Computed values

* InGa3Se4 in P21/m, neutral In vacancy, 32-atom cell: hybrid DFT (HSE06) calculated highest occupied to lowest unoccupied eigenvalue gap 0.000 eV
* (11$\bar{2}$0) AlBAsSb surface in #160, 7.8 Å thick film: DFT-PBE calculated bandgap 0.28 eV
* Sb$_2$S$_3$ in #12, two-dimensional (2D) nanosheet, 1-layer-thick film: HSE06@PBE calculated lowest direct bandgap 1.985 eV [experiment: bulk Sb2S3 (Pnma): smallest direct gap = 1.72 eV (single crystal, optical absorption)]
* rosiaite (PbSb$_2$O$_6$): hybrid DFT (HSE06) calculated bandgap 3.13 eV [experiment: optical gap = 3.54 eV (taking the edge as indirect, at an unstated temperature, by diffuse reflectance, on a powder)]
* (110) Ta$_2$O$_5$ surface in #65, 3.7 Å thick film: DFT-PBE specific surface energy 0.54 J m-2
* (11$\bar{2}$0) Sn$_2$GeSi surface in #160, d$_{slab}$ = 6.4 Å, hydrogen termination: AM05 (remark: doubtful: it includes the strain energy of another functional's geometry) excess energy per unit surface area vs. the bulk and free H$_2$ molecules 0.083 J m-2
* Ge-I: PET-OMAD-S (machine-learned potential) atomic volume 22.8 Å³/atom [experiment: volume = 22.63 Å³/atom (298 K, diffraction)]
* rutile (TiO$_2$), (100)-oriented surface, 13.9 Å thick film: Buckingham (force field) specific surface energy 2.10 J m-2 [experiment: TiO2 (rutile, P42/mnm): mean surface energy = 2.2 J/m² (anhydrous surface)]
* SnGeS2 in Pmc21, sheet, 2 layers: DFT (LDA) calculated bandgap 0.97 eV
* (11$\bar{2}$0) CoRhAl$_4$ surface in #166, 6.1 Å thick film: DFT-PBE DOS within ~0.2 eV of E$_F$ 0.596 states/eV per atom
* BaSrTi2O6 in Amm2, neutral O vacancy (site 2 of 4), 30-atom cell: hybrid DFT (HSE06) (remark: doubtful: the moment doesn't fit the electron count, so bands are partly filled on this k-mesh) calculated largest spacing between adjacent energy levels near the Fermi level 2.646 eV, calculated highest occupied to lowest unoccupied eigenvalue gap 0.000 eV, net spin magnetic moment per cell 1.5 μB, max. atomic spin moment m$_s$ 0.249 μB [experiment: Ba0.5Sr0.5TiO3 (alloy, Pm-3m): optical gap = 3.2 eV (film, spin-coated at 8000 rpm on Si(100), annealed 850 C, reflectance Tauc plot)]
* In4AlP5 in I-4, (100) surface, 9.3 Å film: PBE+D3(BJ) (remark: doubtful: it includes the strain energy of another functional's geometry) specific surface energy 1.06 J m-2